Computed values

WS2 (P63/mmc), +1.5% uniaxial strain along [1-100] by PBE+D3(BJ) (remark: without LO-TO splitting) → ω<sub>max</sub>(Γ) 436 cm^-1 [experiment: WS2 (P63/mmc): highest zone-centre phonon 438 cm⁻¹ (at 300 K, by infrared reflectance, on a pressed pellet)]
cubic O<sub>3</sub>SrTi (Pm-3m, cubic), uniaxially strained by -1% along [001] by vdW-DF (remark: without LO-TO splitting) → ω<sub>max</sub>(Γ) 516 cm^-1 [experiment: unstrained O3SrTi (cubic perovskite, Pm-3m): highest zone-centre phonon 544 cm⁻¹ (single crystal, 300 K, infrared ellipsometry)]
rock-salt BaO by PBE (remark: without LO-TO splitting) → ω<sub>max</sub>(Γ) 87 cm^-1 [experiment: highest zone-centre phonon 146 cm⁻¹ (infrared TO mode)]
ordered Ge<sub>0.25</sub>Si<sub>0.75</sub> (Pmn2<sub>1</sub>, orthorhombic) by r2SCAN (remark: without LO-TO splitting) → ω<sub>max</sub>(Γ) 498 cm^-1 [experiment: Ge0.25Si0.75 (diamond-type random alloy, Fd-3m): highest zone-centre phonon 502 cm⁻¹ (film, 300 K, Raman scattering)]